{"compound": "GeSi₁₁", "space_group": "Cm", "system": "neutral Si vacancy (VSi) (site 3 of 11), 36-atom simulation cell", "method": "PBE0", "total spin moment ms of the cell [μB]": 0.000, "highest spin moment of any atom [μB]": 0.001}
{"compound": "CoAg", "space_group": "R3̄m", "system": "Ag-site Ni (NiAg), 1 in every 16 substituted", "method": "GGA-PBEsol", "substitution energy E_sub [eV]": -0.43}
{"compound": "zinc-blende aluminum monophosphide", "space_group": "F4̄3m", "method": "GGA-PBE", "Γ-point frequency of the computational cell's topmost phonon branch [cm⁻¹]": 426.5}
{"compound": "FeCoPtNi", "space_group": "R3m", "experiment": "FeCoPtNi (alloy, Fm-3m): saturation moment per atom = 1.452 μB (50 K, isothermal magnetization)", "method": "GGA-PBEsol", "magnetization M [μ_B/atom]": 1.39}
{"compound": "Mg2Zn2S3Se", "space_group": "P3m1", "system": "Sb substituting for S (next to 1 Mg and 3 Zn), under +1.6% of biaxial strain in the (0001) plane (on the ordered crystal's own axes), 16.7% Sb", "method": "HSE03", "remark": "doubtful", "total spin moment ms of the cell [μB]": 0.000, "highest spin moment of any atom [μB]": 0.000}
{"compound": "C1b MnPtSb", "system": "neutral Sb antisite on the Pt site (SbPt), 24 atoms per supercell, pure elements as reference", "method": "MACE-MPA-0 (machine-learned potential)", "ΔEf [eV]": 3.74}
{"compound": "PbSnS2", "space_group": "C2/m", "system": "(100) surface, 20.6 Å film", "method": "r²SCAN+rVV10", "ionization energy [eV]": 4.30}
{"compound": "Ag₂CO₃ (disilver carbonate)", "space_group": "P2₁/m", "system": "(001) surface, film thickness 9.8 Å", "method": "LDA", "remark": "doubtful: it includes the strain energy of another functional's geometry", "surface energy per unit area [J/m²]": 0.66}
{"compound": "HfSiO₄ (hafnium(IV) silicate)", "space_group": "F4̄3m", "system": "(110) surface, film thickness 5.8 Å", "method": "GGA-PBEsol", "calculated minimum direct energy gap [eV]": 4.561}
{"compound": "ordered Si₀.₅Sn₀.₅", "space_group": "R3̄m", "system": "Si-site Ga (GaSi), 1 in every 14 substituted", "method": "mBJ", "calculated width of the largest electronic gap close to EF [eV]": 0.708, "calculated energy of the lowest unoccupied state relative to the highest occupied state [eV]": 0.000}
{"compound": "ordered Hg₀.₇₅Zn₀.₂₅S₀.₅Te₀.₅", "space_group": "Cm", "method": "GGA-PBEsol", "Debye characteristic temperature from elastic data [K]": 166.3}
{"compound": "PdNiSi₂", "space_group": "Pmn2₁", "system": "(010) surface, film thickness 5.4 Å", "method": "r²SCAN", "work function φ [eV]": 5.01}
{"compound": "ordered Ge₀.₅Si₀.₅O₂", "space_group": "C222₁", "system": "O-site N (NO) (site 1 of 2), 12.5% N substitution", "method": "PBE+D3(BJ)", "calculated width of the largest electronic gap close to EF [eV]": 2.397, "calculated energy of the lowest unoccupied state relative to the highest occupied state [eV]": 1.122}
{"compound": "Bi₄PO₄Cl", "space_group": "C2/m", "method": "GGA-PBE", "bulk modulus B [GPa]": 47}
{"compound": "Na₂CuF₄", "space_group": "P2₁/c", "experiment": "a = 3.267 Å (single crystal, single-crystal X-ray diffraction, on the paper's own axes)", "method": "r²SCAN", "a [Å]": 3.270, "length of lattice vector b [Å]": 9.198, "lattice parameter c [Å]": 5.592, "volumetric mass density [g/cm^3]": 3.666, "mean nearest-neighbor separation [Å]": 2.012, "angle between the a and c axes of the conventional cell [°]": 92.45}
{"compound": "W3Mo2", "space_group": "C2/m", "system": "(100) surface, 7.0 Å film", "method": "GGA-PBEsol", "mean nearest-neighbor separation [Å]": 2.618, "distance between the top and bottom atomic planes of the slab [Å]": 5.946, "minimum atomic pair distance r_min [Å]": 2.581}
{"compound": "CuGaS2", "space_group": "Pmn21", "system": "neutral S vacancy (next to 1 Cu and 3 Ga), 32-atom cell, from the pure elements", "method": "r²SCAN", "ΔEf [eV]": 2.53}
{"compound": "Ta₂NbC₃", "space_group": "Immm", "system": "(001) surface, film thickness 9.5 Å", "method": "GGA-PBE", "mean nearest-neighbor separation [Å]": 2.175, "distance between the top and bottom atomic planes of the slab [Å]": 7.972, "minimum atomic pair distance r_min [Å]": 2.102}
{"compound": "Fe₆SSe₅", "space_group": "Pm", "system": "freestanding sheet, number of layers: 2", "method": "LDA", "remark": "doubtful", "work function φ [eV]": 4.31}
{"compound": "rock-salt indium mononitride", "space_group": "Fm3̄m", "system": "(110) surface, film thickness 8.2 Å", "method": "revPBE+D3(BJ)", "remark": "doubtful: it includes the strain energy of another functional's geometry", "surface energy per unit area [J/m²]": 2.10}
{"compound": "alpha-plumbous oxide", "space_group": "P4/nmm", "system": "neutral Li interstitial (Liᵢ), 32-atom simulation cell", "method": "GGA-PBE", "remark": "doubtful", "total spin moment ms of the cell [μB]": 0.000, "highest spin moment of any atom [μB]": 0.000}
{"compound": "NaLi₂N₃C₃O₃", "space_group": "Cm", "method": "GGA-PBE", "εs": 7.9}
{"compound": "LaB₆ (lanthanum hexaboride)", "space_group": "Pm3̄m", "method": "GGA-PBE", "electronic DOS in a window of about ±0.2 eV centered on the Fermi energy [states/eV per atom]": 0.119}
{"compound": "Fe₂CoNi", "space_group": "Pmmm", "system": "(110) surface, film thickness 6.1 Å", "method": "MEAM (force field)", "surface energy per unit area [J/m²]": 2.02}
{"compound": "VMoSTe₃", "space_group": "P3m1", "system": "neutral S antisite on the Mo site (S_Mo), 24-atom simulation cell", "method": "rVV10", "average outward displacement of the defect's nearest neighbors [Å]": 0.129, "largest displacement of a host atom [Å]": 0.209}
{"compound": "beta-carborundum", "system": "(110) surface, H-capped slab of thickness 7.8 Å", "method": "HSE06@PBE", "CBM depth below vacuum [eV]": 2.67}
{"compound": "ordered Hf₀.₂₅Zr₀.₇₅O₂", "space_group": "I4̄2m", "method": "r²SCAN", "remark": "doubtful: it includes the strain energy of another functional's geometry", "formation energy [eV/atom]": -3.80}
{"compound": "ordered Bi₂S₁.₅Te₁.₅", "space_group": "C2/m", "system": "freestanding sheet, 1 ML", "experiment": "bulk Bi2S1.5Te1.5 (alloy, R-3m): band gap = 0.2 eV (ARPES at 10-80 K)", "method": "HSE06", "calculated minimum direct energy gap [eV]": 1.253}
{"compound": "MoVS4", "space_group": "P-6m2", "system": "neutral Mo vacancy, 24-atom cell", "method": "PBE+D3(BJ)", "average outward displacement of the defect's nearest neighbors [Å]": -0.004, "largest displacement of a host atom [Å]": 0.036}
{"compound": "Cu₃ZnO₄", "space_group": "Pmmm", "method": "GGA-PBEsol", "volumetric mass density [g/cm^3]": 7.167, "mean nearest-neighbor separation [Å]": 2.077, "a [Å]": 2.990, "length of lattice vector b [Å]": 4.153, "lattice parameter c [Å]": 5.970, "mean Cu–neighbor distance (6 nearest neighbors) [Å]": 2.102}
{"compound": "FeSi-type PtGa", "system": "(001) surface, film thickness 5.0 Å", "method": "GGA-PBE", "surface energy per unit area [J/m²]": 0.97}
{"compound": "AgCu₃Cl₂Br₂", "space_group": "Pm", "system": "Br-site Te (TeBr) (next to 4 Cu), 12.5% Te substitution", "method": "GGA-PBEsol", "calculated width of the largest electronic gap close to EF [eV]": 0.354, "calculated energy of the lowest unoccupied state relative to the highest occupied state [eV]": 0.000}